DFT results

Q: What does DFT-HSE06 give for Ga3 In1 Sb2 (P-3m1)?
A: The calculated band gap is 0.00 eV.

Q: What does DFT-r2SCAN give for K1 Li2 S4 Sb1 (I-42m) (sheared by +3% between the [110] and [001] axes)?
A: The calculated band gap is 2.55 eV.

Task: estimate the DD-r2SCANH result for O5 Ta2 (Pmmn) (biaxial ε∥ = +0.8%, (100) plane).
Answer: calculated band gap 4.69 eV
When unstrained O5 Ta2 (Amm2) is measured, the band gap is 4.0 eV (powder, diffuse reflectance).

Task: estimate the optB86b-vdW result for Mg1 Rh4 Zn3 Zr4 (I4mm).
Answer: calculated band gap 0.00 eV

Q: What does DFT-PBEsol give for Mg3 Pd6 Sc2 Zr1 (Immm)?
A: The calculated band gap is 0.00 eV.

Task: estimate the WC result for wurtzite SiGe (P6₃mc) (biaxial ε∥ = -2.4%, (0001) plane).
Answer: calculated band gap 0.21 eV
As measured, Si0.5Ge0.5 (alloy, amorphous) has an optical gap of 1.45 eV (film, hydrogenated a-Si,Ge:H, about 50 at.% Ge, glow discharge, Tauc plot).

Task: estimate the DFT-HSE06 result for Hf4 Rh1 Zn1 (P4/mmm) (biaxial ε∥ = +3%, (001) plane).
Answer: calculated band gap 0.00 eV

Q: What does HSE06+D3(BJ) give for S1 Se7 Sn4 (P3m1) (cell parameters taken from Pt₄SSe₇) (remark: doubtful)?
A: The calculated band gap is 0.23 eV.

Task: estimate the DFT-PBEsol result for Ru1 Ti5 (Cmmm) (+3% uniaxial deformation along [100], cell otherwise fixed).
Answer: calculated band gap 0.00 eV

Q: What does DFT-HSE06 give for Al1 As1 (P4₂/mnm)?
A: The calculated band gap is 2.06 eV.
As measured, Al1 As1 (F-43m) has a band gap of 2.15 eV (300 K).

Q: What does HISS+SOC give for Au1 Br2 K1 (P6₃/mmc)?
A: The calculated band gap is 4.72 eV.

Q: What does DFT-HSE06 give for Ag1 In1 Zn1 Zr1 (P4mm)?
A: The calculated band gap is 0.00 eV.

Q: What does GW (G0W0@r2SCAN) give for Al1 B2 N3 (P3m1) (biaxial ε∥ = +2%, (11-20) plane)?
A: The calculated band gap is 4.59 eV.

Task: estimate the LAK result for tetragonal SrC2 (I4/mmm) (-1.5% biaxial strain in the (001) plane).
Answer: calculated band gap 2.05 eV

Task: estimate the TASK result for Br2 Cl1 I1 Pt1 (C2/m).
Answer: calculated band gap 0.72 eV

Q: What does DFT-HSE06 give for Mg5 S1 Se4 (I4/mmm)?
A: The calculated band gap is 2.84 eV.

Task: estimate the PBEsol+SOC result for Ag1 Au5 Pt2 (I4/mmm).
Answer: calculated band gap 0.00 eV

Task: estimate the DFT (LDA) result for magnesite (MgCO₃) (P = 10 GPa).
Answer: calculated band gap 5.11 eV

Q: What does PBE0-1/3 give for Mg2 N2 Zn1 (I4/mmm) (+2% uniaxial deformation along [100], cell otherwise fixed)?
A: The calculated band gap is 2.55 eV.

Q: What does DFT-HSE06 give for La1 Si1 Zn1 (P-6m2)?
A: The calculated band gap is 0.00 eV.

Task: estimate the GW (G0W0@HSE06) result for Ga6Se5S (P3m1) (at 6 GPa).
Answer: calculated band gap 1.75 eV

Task: estimate the DFT-HSE06 result for Al2 Ca2 Cd3 Ga2 Zn1 (C2) (sheared by +0.75% between the [001] and [010] axes).
Answer: calculated band gap 0.00 eV

Task: estimate the DFT (LDA) result for Mg2 O4 Sn1 (Cmc2₁).
Answer: calculated band gap 2.62 eV

Task: estimate the PBEsol+DMFT result for Fe1 Nb1 O4 (Pnc2) (remark: not the ground state).
Answer: calculated band gap 2.77 eV
In the lab, Fe1 Nb1 O4 (alloy, Pbcn) shows a band gap of 2.08 eV (photoelectrochemical spectral response).